Simulation summary

As measured, GaS (P63/mmc) has a volume of 21.57 Å³/atom (diffraction).
Q: What does PBE+D3 give for 2H-gallium(II) sulfide?
A: The volume is 21.6 Å³ per atom.

Q: What does HSE06 give for Pb2(VO)3(SeO3)5 (Pnma) (on the r2SCAN+U structure)?
A: The theoretical least direct gap is 3.89 eV.